{"compound": "ThCr2Si2-type SrPd2Sb2", "space_group": "I4/mmm, No. 139", "method": "r²SCAN+rVV10", "net spin moment [Bohr magnetons per atom]": 0.00}
{"compound": "Ti4Bi2H", "space_group": "I4/mmm, No. 139", "method": "r²SCAN+rVV10", "ρ_calc [g/cc]": 8.33, "decomposition energy ΔEd (compound minus competing phases) [meV atom⁻¹]": -34, "cohesive energy (E_coh) [eV per atom]": 4.21, "total DOS at the Fermi energy [per eV per atom]": 0.55}
{"compound": "Si: the Si(001) surface with 4 Cl and 2 Si added, structure 7795db", "method": "Our DFT code (PBEsol)", "E_rel (start = 0) [eV]": -1.93}
{"compound": "AlOCl", "space_group": "Pmmn", "method": "r²SCAN+rVV10", "net spin moment [Bohr magnetons per atom]": 0.00}
{"compound": "ZrFeAs", "space_group": "P-62m, No. 189", "method": "r2SCAN", "ΔEf [eV per atom]": -0.77}
{"compound": "LiRuGe", "space_group": "R-3m", "method": "r2SCAN", "remark": "the magnetic order is undecided", "net spin moment [Bohr magnetons per atom]": 0.00}
{"compound": "alpha-CeIr2Si2", "method": "r2SCAN", "ρ_calc [g/cc]": 11.36, "decomposition energy ΔEd (compound minus competing phases) [meV atom⁻¹]": -62, "cohesive energy (E_coh) [eV per atom]": 6.64, "total DOS at the Fermi energy [per eV per atom]": 0.57}
{"compound": "{Ca6Y6}[Al4Hf4](Al10Si2)O48:Ce", "method": "VASP (LDA)", "emission photon energy [eV]": 2.665, "phonon broadening at 300 K [meV]": 218}
{"compound": "LuCuGa3", "space_group": "P4/nmm, No. 129", "method": "r2SCAN", "computed VBM–CBM gap [eV]": 0.00}
{"compound": "BaZnGe", "space_group": "P-6m2, No. 187", "system": "(0001) slab", "method": "PBE", "γ_surf [J m⁻²]": 0.68}
{"compound": "P-doped ZnTe (10^19.1 cm⁻³) grown at 1000 °C with an anion share of 0.4", "method": "Our DFT code (r²SCAN)", "log10 of the p-type carrier density in 1/cm³": 19.11, "acceptor level measured from the valence-band edge [eV]": 0.0447, "dopant chemical potential relative to saturation [eV]": -0.623}
{"compound": "Ba2ZnF6", "space_group": "Cmce", "method": "PBEsol", "ΔEf [eV per atom]": -3.37}
{"compound": "Rb2Sn2O3", "space_group": "Pmma, No. 51", "method": "r2SCAN", "atomic volume [Å³/atom]": 23.4, "observed": "Rb2Sn2O3 (R-3m): volume 23.07 Å³/atom (diffraction)"}
{"compound": "TiVN2", "space_group": "R-3m, No. 166", "method": "r2SCAN", "atomic volume [Å³/atom]": 9.3}
{"compound": "orthorhombic tungsten phosphide", "system": "no spin", "method": "r2SCAN", "atomic volume [Å³/atom]": 14.5, "observed": "WP (Pnma): volume 14.39 Å³/atom (diffraction)"}
{"compound": "sodium chlorostannate", "space_group": "R-3, No. 148", "method": "r²SCAN+rVV10", "atomic volume [Å³/atom]": 25.2}
{"compound": "LaErCl6", "space_group": "P-3, No. 147", "method": "r²SCAN+rVV10", "ΔEf [eV per atom]": -2.75}
{"compound": "CrMoO6", "space_group": "Pm, No. 6", "method": "r²SCAN+U", "ρ_calc [g/cc]": 3.37, "decomposition energy ΔEd (compound minus competing phases) [meV atom⁻¹]": 73}
{"compound": "SrRuSi", "space_group": "P4/nmm", "system": "no spin", "method": "PBE", "ΔEf [eV per atom]": -0.58}
{"compound": "AlAs alloyed with 20% GaAs, co-doped with 10^19 cm⁻³ Cd and 10^18.7 cm⁻³ Te and grown at 900 °C with an anion share of 0.85", "method": "Our DFT code (r²SCAN)", "remark": "in holes, at the solubility limit", "log10 of the doping limit per cubic centimeter": 18.48}
{"compound": "RbBaAl3Si", "space_group": "P4/nmm, No. 129", "method": "r2SCAN", "ΔEf [eV per atom]": -0.18}
{"compound": "HoZrSb", "space_group": "I4/mmm, No. 139", "method": "r²SCAN+rVV10", "remark": "4f moments left out", "net spin moment [Bohr magnetons per atom]": 0.00}
{"compound": "MgTc3Co3P4", "space_group": "P-6m2, No. 187", "method": "PBEsol", "atomic volume [Å³/atom]": 12.5}
{"compound": "Mo3Ge4Si2", "space_group": "I4/mmm, No. 139", "system": "H in an interstitial position", "method": "r2SCAN", "binding energy of a single interstitial H atom [eV]": -0.79, "volume change on inserting one H atom [Å^3]": 3.3, "change in total magnetic moment of the cell on adding one H atom [μB]": 0.00}